## Hf$_5$NiSb$_3$ in P6$_3$/mcm
PBE results
largest spin moment on one atom: 0.000 μB

## B$_2$FeIr$_5$Sc$_2$ in P4/mbm
PBE results
largest spin moment on one atom: 3.130 μB

## BMnN$_2$ in P-3m1, under 8 GPa
LDA results
remark: doubtful
largest spin moment on one atom: 0.013 μB
spin polarisation near the Fermi level: -35.57 %

## Bi$_2$FeO$_6$Sc in R3, +1.5% uniaxial deformation along [0001], cell otherwise fixed
optB88-vdW results
remark: not the ground state
largest spin moment on one atom: 3.928 μB

## AuEuIn in Pnma
PBE+U results
largest spin moment on one atom: 6.750 μB

## MnP-type FeP, biaxially strained by -1.5% in the (001) plane, cell otherwise fixed
PBE results
largest spin moment on one atom: 0.614 μB
mean in-plane stress, positive in tension: -7.633 GPa
lab value: unstrained FeP (MnP-type orthorhombic, helimagnetic, Pnma): ordered moment 0.37 μB (for Fe, neutron diffraction)

## Al$_3$CrO$_6$ in R3
PBE results
largest spin moment on one atom: 2.684 μB

## O$_8$TaTiV$_2$ in Cm
r²SCAN+D3(BJ) results
largest spin moment on one atom: 1.117 μB

## B$_7$Fe$_2$Lu$_5$ in Cmmm
PBE results
largest spin moment on one atom: 0.000 μB

## CuF2, sheet, +1.2% biaxial strain in its plane
HSEsol results
largest spin moment on one atom: 0.805 μB

## CrVO4-type O$_4$PV in Cmcm, alternating spin-up and spin-down (001) planes
LDA results
largest spin moment on one atom: 1.710 μB
lab value: O4PV (Cmcm): ordered moment 0.8 μB (for V, at 2 K, by neutron diffraction, on a powder)

## SrMnV2O7 in P21
PBE+U results
largest spin moment on one atom: 3.860 μB

## cubic CoF$_6$Zr
HSE06 results
largest spin moment on one atom: 2.697 μB

## Li8FeZnGe3 in R3c
PBE results
largest spin moment on one atom: 2.590 μB

## B$_2$CrIr$_2$V in P-62m
PBE results
largest spin moment on one atom: 0.080 μB

## BaLaNi3O7 in Cm
r2SCAN results
largest spin moment on one atom: 1.840 μB

## rutile-type CoF$_2$
PBEsol results
largest spin moment on one atom: 2.470 μB
lab value: ordered moment 2.57 μB (rutile, powder, for Co, neutron diffraction)

## NaCrO2 in C2/m
HSE06 results
largest spin moment on one atom: 2.847 μB

## Ni$_3$O$_6$Te in R3, in the ferromagnetic phase
mBJ results
largest spin moment on one atom: 1.807 μB
lab value: Ni3O6Te (R3): ordered moment 2.03 μB (for Ni, neutron powder diffraction)

## CuO$_4$Se in Cmcm
PBEsol results
largest spin moment on one atom: 0.634 μB
lab value: CuO4Se (Pnma): ordered moment 0.9 μB (for Cu, give or take 0.1, at 7.2 K, by neutron diffraction, on a powder)

## MgMnN$_3$Zn in Cc, alternating spin-up and spin-down (001) planes
optB88-vdW results
largest spin moment on one atom: 1.316 μB

## CuLiO$_4$V in Imma, -4.5% (010) biaxial strain
r2SCAN results
largest spin moment on one atom: 0.661 μB
lab value: CuLiO4V (Imma): ordered moment 0.31 μB (for Cu, by neutron diffraction, on a single crystal)

## CCrHfN in Cm
PBE results
largest spin moment on one atom: 2.038 μB

## BiF$_2$O$_2$V in C2/c
PBE+U results
largest spin moment on one atom: 1.900 μB

## BFeNb in P-62m
LDA results
remark: doubtful
largest spin moment on one atom: 0.000 μB

## Bi$_2$O$_5$V in Cmc2$_1$
r2SCAN results
largest spin moment on one atom: 0.870 μB

## AsCuNiO$_4$ in P2$_1$/c
r2SCAN results
largest spin moment on one atom: 1.670 μB

## Cl$_2$Mn in P-3m1
PBEsol results
remark: not the ground state
largest spin moment on one atom: 4.471 μB

## SrV2P4O14 in P-1, -1.5% uniaxial strain along [010]
PBEsol results
largest spin moment on one atom: 1.884 μB
energy relative to the unstrained cell: 0.766 meV/atom
uniaxial stress, positive in tension: -1.301 GPa

## As$_2$H$_2$Ni$_2$O$_{10}$Pb in C2/m
PBE results
remark: not the ground state
largest spin moment on one atom: 0.778 μB

## yavapaiite-type BaMoO$_8$P$_2$
PBE results
largest spin moment on one atom: 1.612 μB
lab value: ordered moment 1.42 μB (monoclinic yavapaiite-type, for Mo, 1.5 K, neutron powder diffraction)

## CaCrMnO$_4$ in Pmn2$_1$
r2SCAN results
largest spin moment on one atom: 3.710 μB